Computed values

| formula | symmetry | system | method | remark | highest zone-center phonon frequency [cm-1] | experiment |
|---|---|---|---|---|---|---|
| BaSrPb2O6 | Imm2 | - | HSE06 | without LO-TO splitting | 651 | - |
| ordered In<sub>0.75</sub>Al<sub>0.25</sub>As | P3m1 | - | PBEsol | without LO-TO splitting | 344 | - |
| cadmium oxide CdO | I4/m | +1.2% axial strain in the [100] direction | HSE06 | without LO-TO splitting | 560 | unstrained CdO (rocksalt, Fm-3m): highest zone-centre phonon = 262 cm⁻¹ (infrared measurements) |
| cobalt niobium silicide Co<sub>2</sub>NbSi<sub>2</sub> | I4/mmm | (100) in-plane biaxial strain of +2.4% | LDA | without LO-TO splitting | 542 | - |